First-principles data

Within AM05, TaNb2Ni2Al7 (Cm, no. 8) (at 8 GPa) is found to have a D(E) averaged from about 0.4 eV below to about 0.4 eV above E_F of 0.583 states/eV per atom.
Ti3IrCo2 (P-3m1, no. 164) (+3% strain along [1-100], no Poisson relaxation) was studied in r²SCAN, where its D(E) averaged from about 0.4 eV below to about 0.4 eV above E_F equals 0.582 states/eV per atom, its spin polarization around the Fermi energy equals 58.27 % and its highest spin moment of any atom equals 1.570 μ_B.
Sr2LaMn2O7 (I4mm, no. 107) (ferromagnetic (100) planes stacked antiferromagnetically) was studied in r²SCAN, where its D(E) averaged from about 0.4 eV below to about 0.4 eV above E_F equals 0.091 states/eV per atom, its highest spin moment of any atom equals 3.317 μ_B and its E − E_FM (FM-initialized reference) equals 1.72 meV per Mn atom. Experiment gives Sr2LaMn2O7 (bilayer Ruddlesden-Popper, tetragonal, type-A AFM, I4/mmm) an ordered moment of 2.63 μB (for Mn, 20 K, single crystal neutron diffraction).
Within LAK, BaGaP2O8 (C2/m) is found to have a D(E) averaged from about 0.4 eV below to about 0.4 eV above E_F of 0.675 states/eV per atom.
Within AM05, VNbTaO6 (P42nm, no. 102) (ferromagnetic (001) planes stacked antiferromagnetically) is found to have a D(E) averaged from about 0.4 eV below to about 0.4 eV above E_F of 0.398 states/eV per atom and a highest spin moment of any atom of 2.158 μ_B.
Within SG4, TiAu4 (Pnma, no. 62) (+1.5% biaxial strain in (001), no Poisson relaxation) is found to have a D(E) averaged from about 0.4 eV below to about 0.4 eV above E_F of 0.474 states/eV per atom.
Within SCAN, NbW4CrN6 (P-6m2, no. 187) (without spin polarization) is found to have a D(E) averaged from about 0.4 eV below to about 0.4 eV above E_F of 0.597 states/eV per atom.
ScRhCoSi2 (I-4m2, no. 119) was studied in r²SCAN, where its D(E) averaged from about 0.4 eV below to about 0.4 eV above E_F equals 0.443 states/eV per atom.
tantalum dioxide (TaO2) (P21/c, no. 14) was studied in GGA-PBEsol, where its D(E) averaged from about 0.4 eV below to about 0.4 eV above E_F equals 0.153 states/eV per atom.
Re3Pb (P4mm, no. 99) was studied in LDA, where its D(E) averaged from about 0.4 eV below to about 0.4 eV above E_F equals 0.796 states/eV per atom.
Within r2SCAN+rVV10, NbWSe5 (P21/m, no. 11) (biaxially strained by +0.8% in the (100) plane) is found to have a D(E) averaged from about 0.4 eV below to about 0.4 eV above E_F of 0.181 states/eV per atom, an E_strain of 1.189 meV per atom and an average in-plane stress (tensile positive) of 1.157 GPa.
PdGa5 (I4/mcm, no. 140) (+6.75% [110]/[001] shear strain) was studied in LDA, where its D(E) averaged from about 0.4 eV below to about 0.4 eV above E_F equals 0.280 states/eV per atom.
AuPbBi (Fddd) was studied in GGA-PBEsol, where its D(E) averaged from about 0.4 eV below to about 0.4 eV above E_F equals 0.425 states/eV per atom.
Cu6Pd2Sn3Sb (Pmm2) was studied in HSE, where its D(E) averaged from about 0.4 eV below to about 0.4 eV above E_F equals 0.325 states/eV per atom.
Within r²SCAN, IrCoNi2Al4 (Cm, no. 8) (remark: doubtful: the cells may be in different spin or electronic states, so their differences needn't come from the stated change) is found to have a D(E) averaged from about 0.4 eV below to about 0.4 eV above E_F of 0.312 states/eV per atom and a configurational energy (Pmm2 ordering taken as zero) of -16.13 meV per atom.
ZnNiO2 (R3m) (spins up-up-down-down) was studied in LDA, where its D(E) averaged from about 0.4 eV below to about 0.4 eV above E_F equals 0.793 states/eV per atom, its highest spin moment of any atom equals 1.094 μ_B and its magnetic energy difference E − E(FM start) equals 75.23 meV per Ni atom.
TaNi7 (C2/m, no. 12) (FM) was studied in vdW-DF2, where its D(E) averaged from about 0.4 eV below to about 0.4 eV above E_F equals 1.352 states/eV per atom and its spin polarization around the Fermi energy equals -11.11 %.
Within r²SCAN, Pd8SbP2 (C2/m, no. 12) (biaxially strained by +0.75% in the (100) plane) is found to have a D(E) averaged from about 0.4 eV below to about 0.4 eV above E_F of 0.375 states/eV per atom, an E_strain of 1.357 meV per atom and an average in-plane stress (tensile positive) of 1.812 GPa.
Within LDA, Mg8Pd2Ag4SnSi (C2/m) (at 9 GPa) is found to have a D(E) averaged from about 0.4 eV below to about 0.4 eV above E_F of 0.267 states/eV per atom.
PdPtBi2O8 (P2/m) (+1% biaxial strain in the (100) plane) was studied in rMS-RPBEl, where its D(E) averaged from about 0.4 eV below to about 0.4 eV above E_F equals 0.349 states/eV per atom.
Within N12, Ti4VGe3 (I4/mcm) is found to have a D(E) averaged from about 0.4 eV below to about 0.4 eV above E_F of 0.945 states/eV per atom.
Within r²SCAN, MnFe6Al5 (Cmmm) is found to have a D(E) averaged from about 0.4 eV below to about 0.4 eV above E_F of 1.014 states/eV per atom, a spin polarization around the Fermi energy of -36.61 % and a highest spin moment of any atom of 2.544 μ_B.
Within GGA-PBEsol, pyrochlore Lu2V2O7 (Fd-3m, no. 227) (at 8 GPa) (remark: doubtful: the average over energy may be far from the value at the Fermi level itself, and can even change the other way) is found to have a D(E) averaged from about 0.4 eV below to about 0.4 eV above E_F of 0.473 states/eV per atom.
4Hc-TaSe2 (P63mc) (+0.5% biaxial strain in the (0001) plane) was studied in HSE06+D3(BJ), where its D(E) averaged from about 0.4 eV below to about 0.4 eV above E_F equals 0.514 states/eV per atom.